Simulation summary

Crystal; Symmetry; Case; experimental value; Functional; V/N [Å^3/atom]
SnInCu; R3̄m, rhombohedral; -; -; r2SCAN+SOC; 21.3
HfSSe; P3m1, trigonal; at 1.5 GPa; -; rVV10; 23.3
Cd7S6Se; R3m; -; -; r2SCAN+D3(BJ); 25.5
Al₂GaN₃; P3m1, trigonal; at 3 GPa; -; r2SCAN; 10.6
Sn₄PbS₅; R3̄m, rhombohedral; -; -; PBEsol; 24.1
YNi3Cu2; P6/mmm; +0.75% biaxial strain in the (0001) plane; -; HSE12s+SOC; 14.0
BeSiSb₂; I4̄2d, tetragonal; -; -; PBEsol; 24.3
Al₃Ru₄Mo; P4/mmm, tetragonal; -; -; PBEsol; 13.5
Zn₄CuLiLa₂; Amm2, orthorhombic; -; -; HSE06; 20.0
B₂Ga₂Al₃As₇; R3m, rhombohedral; -; -; PBEsol; 20.1
ZrHf2S2Se4; P3m1; -; -; HSE06+D3(BJ); 22.9
Mg5ZnO6; P4/mmm; +2% biaxial strain in the (001) plane; -; r2SCAN; 9.6
AuAgBaTe₂; Cmme, orthorhombic; -; -; r2SCAN+SOC; 30.5
ordered In₀.₄Ga₀.₆As₀.₄Sb₀.₆; R3m, rhombohedral; biaxial ε_∥ = -0.5%, (101̄0) plane; -; r2SCAN; 28.6
Pt₂Mo₅Ta; P4̄m2, tetragonal; -; -; PBEsol; 15.5
ordered Cs₀.₅Rb₁.₅KTlTe₂; Pm, monoclinic; -; -; PET-OMat-S (machine-learned potential); 48.9
TaSiP; P4/nmm, tetragonal; -; -; PBEsol; 14.8
Ca₂SrO₃; P3̄m1, trigonal; -; -; PET-OMat-S+D3(BJ) (machine-learned potential); 14.8
PtSrSi₂; R3̄m, rhombohedral; -; -; PET-OMat-S (machine-learned potential); 20.9
Ga2AlAsSb2; I-4m2; -3% uniaxial strain along [110]; -; mBEEF; 21.1
GaS (gallium(II) sulfide); R3̄m, rhombohedral; -; GaS (P63/mmc): volume = 21.57 Å³/atom (diffraction); PET-OMat-S+D3(BJ) (machine-learned potential); 21.5
Ba₂HFBr₂; P4̄m2, tetragonal; -; -; vdW-DF2; 27.1
ordered Ga₀.₅Al₀.₅P₀.₂₅Sb₀.₂₅As₀.₅; Fmm2, orthorhombic; -; -; HSE06; 23.6
NiAs-type scandium monotelluride; -; -; -; PBEsol; 24.6